1T-ZrSe2 in P-3m1 by r²SCAN+rVV10 -> atomic volume 26 A^3/atom
Na2Ni3O5 in P-1, triclinic by r²SCAN+U -> atomic volume 10 A^3/atom
Mg2VO4 in I41/amd by r²SCAN+U -> atomic volume 10 A^3/atom
LaGdO2 in I41/amd, tetragonal by DFT-r2SCAN -> atomic volume 16 A^3/atom
AlSiTe in R-3m, rhombohedral by DFT-r2SCAN -> atomic volume 28 A^3/atom
Co4H in P-3m1, trigonal by DFT-r2SCAN -> atomic volume 9 A^3/atom
CaV3O7 in Pnma by DFT-r2SCAN -> atomic volume 13 A^3/atom; vs experiment: volume 12.98 Å³/atom (137 K, diffraction)
LiGaO2 in P4/nmm by DFT-r2SCAN -> atomic volume 10 A^3/atom; vs experiment: LiGaO2 (Pna21): volume 10.75 Å³/atom (diffraction)
Sc2V2C3 in P4/mmm by DFT-r2SCAN -> atomic volume 12 A^3/atom
TiTaN in P3m1, trigonal by DFT-r2SCAN -> atomic volume 13 A^3/atom
BiInS2 in P21/m, monoclinic by r²SCAN+rVV10 -> atomic volume 26 A^3/atom
Na3Mg2SbS6 in C2/m, monoclinic by r²SCAN+rVV10 -> atomic volume 20 A^3/atom
Mn2Co in Imma, orthorhombic by DFT-r2SCAN -> atomic volume 13 A^3/atom
B19 MoIr in Pmma by DFT-r2SCAN -> atomic volume 15 A^3/atom; vs experiment: volume 14.64 Å³/atom (diffraction)
Mg5Te4Se in I4/mmm, tetragonal by DFT-r2SCAN -> atomic volume 25 A^3/atom
antiperovskite Ba3SnO by r²SCAN+rVV10 -> atomic volume 32 A^3/atom; vs experiment: volume 32.34 Å³/atom (diffraction)
In3GaN4 in Cm, monoclinic by DFT-HSE06 -> atomic volume 14 A^3/atom
Rb2Se2 in P-62m, hexagonal by DFT-r2SCAN -> atomic volume 39 A^3/atom
CuIn2PS2 in I-4m2 by DFT-r2SCAN -> atomic volume 23 A^3/atom
GaIr2O6 in P321, trigonal by DFT-r2SCAN -> atomic volume 10 A^3/atom
ScV2O6 in Cm by DFT-HSE06 -> atomic volume 14 A^3/atom
Ca2CdP2 in Cmc21, orthorhombic by DFT-r2SCAN -> atomic volume 24 A^3/atom; vs experiment: volume 23.95 Å³/atom (296 K, diffraction)
V5Ga2C3 in R-3m by DFT-r2SCAN -> atomic volume 11 A^3/atom
Ca3MgMnO6 in R-3c by r²SCAN+U -> atomic volume 12 A^3/atom
Sc2SnSb in R-3m, rhombohedral by DFT-r2SCAN -> atomic volume 25 A^3/atom
Sc7In3N2 in Cmmm, orthorhombic by DFT-r2SCAN -> atomic volume 19 A^3/atom
HfMoSb4 in Cm, monoclinic by PBE0 -> atomic volume 23 A^3/atom
wurtzite HgSe by r²SCAN+rVV10 -> atomic volume 29 A^3/atom; vs experiment: HgSe (F-43m): volume 28.15 Å³/atom (diffraction)
Na4TiO4 in P-1, triclinic by DFT-r2SCAN -> atomic volume 14 A^3/atom
orthorhombic LaYO3 in Pnma by DFT-HSE06 -> atomic volume 15 A^3/atom
DyIr3B2 in P6/mmm, hexagonal by DFT-r2SCAN -> atomic volume 13 A^3/atom
CClF3 in Cmc21, orthorhombic by rev-vdW-DF2 -> atomic volume 17 A^3/atom